Task: estimate the MS2 result for ordered NiAl₀.₇₅In₁.₂₅ (P-43m, No. 215) (remark: doubtful: it includes the strain energy of another functional's geometry).
Answer: energy of mixing from NiIn2 and NiAl2 in the Fm-3m structure 52.40 meV/atom

Task: estimate the SevenNet-l3i5 (machine-learned potential) result for ordered Cs₀.₅Na₀.₅ZnSb (P-3m1, No. 164).
Answer: shear modulus (Hill average) 12.48 GPa, Young's modulus (Hill average) 31.81 GPa, elastic constant C11 65.02 GPa, elastic constant C12 27.99 GPa, elastic constant C13 11.32 GPa and elastic constant C33 21.00 GPa

Task: estimate the PBEsol result for GdCo2IrPt2 (Imma).
Answer: volume 15.8 Å³/atom

Task: estimate the LAK result for Al₂LaYSi₂ (P-3m1, No. 164) (on the lattice of CaLaAl2Si2).
Answer: calculated band gap 0.00 eV

Q: What does HSE06 give for CuBaSb (Cmcm, No. 63)?
A: The calculated band gap is 0.33 eV.

Q: What does HSE06 give for Heusler GaCo₂Fe (+2.4% biaxial strain in the (001) plane)?
A: The volume is 12.5 Å³/atom.
Experiment gives unstrained GaCo2Fe (Fm-3m) a volume of 11.80 Å³/atom (diffraction).

Task: estimate the PBEsol result for Sc3InS6 (R3).
Answer: lowest optical phonon at the zone centre (negative if imaginary) 86.51 cm⁻¹, mean electronic relative permittivity 8.963, long-wavelength refractive index (mean over directions) 2.994 and birefringence (extraordinary less ordinary index) 0.027

Task: estimate the r2SCAN result for SrBaH₃I (C2/m, No. 12) (on the lattice of BaSrH3Br).
Answer: calculated smallest direct gap 2.671 eV

Q: What does MACE-MPA-0 (machine-learned potential) give for AlHfZrC (P-3m1, No. 164)?
A: The volume is 16.9 Å³/atom.

Q: What does r2SCAN give for AlSiAs (Cm)?
A: The highest zone-centre vibration of the computed cell is 473.5 cm⁻¹.

Task: estimate the HSE06 result for MgCd2S2Te (P3m1).
Answer: lowest optical phonon at the zone centre (negative if imaginary) 35.16 cm⁻¹

Q: What does r2SCAN give for Sr₄Sb₂O (I4mm, No. 107) (-1.2% biaxial strain in the (001) plane)?
A: The lattice constant a is 4.915 Å, the lattice constant c is 17.55 Å, the density is 4.779 g/cm³, the mean distance to the nearest neighbour is 2.871 Å, the shortest distance from Sr to its first shell of neighbours is 2.466 Å and the longest distance from Sr to its first shell of neighbours is 3.952 Å.